DFT results

We ran HISS on WTa2B6 (#166) and found that its V/N is 8.9 Å^3/atom.

When ordered Mg0.75Cd0.25O (#47) is calculated with DFT-PBEsol, the V/N is 10.4 Å^3/atom.

We ran rev-vdW-DF2 on PdY (#63) and found that its V/N is 22.0 Å^3/atom.

When Ge2N2O (#36) ((001) plane strained biaxially by +0.8%) is calculated with PET-OMat-S (machine-learned potential), the V/N is 14.5 Å^3/atom. As measured, unstrained Ge2N2O (Cmc21) has a volume of 13.68 Å³/atom (diffraction).

We ran DFT-PBEsol on CuCo3Ta2 (#166) and found that its V/N is 12.4 Å^3/atom.

We ran DFT-PBEsol on Sr3GeO4 (#38) and found that its V/N is 16.0 Å^3/atom.

When Ga7N2P4As (#160) is calculated with GFN1-xTB (tight binding), the V/N is 20.1 Å^3/atom.

When Cd2SnSiAs4 (I-42m) is calculated with MACE-MPA-0 (machine-learned potential), the V/N is 27.1 Å^3/atom.

We ran DFT-r2SCAN on GaZn2AgSe4 (#121) (+1.2% [110] uniaxial strain) and found that its V/N is 23.9 Å^3/atom.

When Ga2Ca3O6 (#139) (6 GPa) is calculated with r²SCAN+SOC, the V/N is 11.7 Å^3/atom.

When TiV4AlC2 (P-6m2) is calculated with DFT-HSE06, the V/N is 11.9 Å^3/atom.

When Al5Co (#140) is calculated with SevenNet-l3i5 (machine-learned potential), the V/N is 15.6 Å^3/atom.

We ran DFT-HSE06 on Li2Sr2PSb (P-6m2) and found that its V/N is 25.1 Å^3/atom.

We ran HISS on Fe5Ni (P4/mmm) (+1.5% uniaxial strain along [001]) (remark: not the ground state; doubtful: the cells may be in different spin or electronic states, so their differences needn't come from the stated change) and found that its V/N is 12.7 Å^3/atom.

We ran TM on D022 VAl3 (I4/mmm) and found that its V/N is 14.3 Å^3/atom.

When BeZnTe2 (Pmn21) is calculated with DFT-r2SCAN, the V/N is 25.5 Å^3/atom.

We ran DFT-r2SCAN on ordered Sc0.5In0.5N (#166) (6 GPa) and found that its V/N is 11.7 Å^3/atom.

We ran DFT-PBEsol on AlMo (#129) and found that its V/N is 15.0 Å^3/atom.

When hexagonal delafossite CuScO2 (-1% [1-100] uniaxial strain) is calculated with DFT (LDA), the V/N is 12.2 Å^3/atom. Measurements on unstrained CuScO2 (P63/mmc) find a volume of 12.79 Å³/atom (250 K, diffraction).

We ran DFT-PBEsol on ordered In0.8Ga0.2As0.6Sb0.4 (#160) (6 GPa) and found that its V/N is 26.9 Å^3/atom.

When Ti3C2 (#166) is calculated with DFT-r2SCAN, the V/N is 12.1 Å^3/atom.

When Sn2InPdNi2 (#74) is calculated with HISS, the V/N is 17.9 Å^3/atom.

When Sn2Si2CGe3 (Cm) is calculated with DFT-r2SCAN, the V/N is 21.5 Å^3/atom.

When Zn2AgPt (#225) is calculated with WC, the V/N is 14.6 Å^3/atom.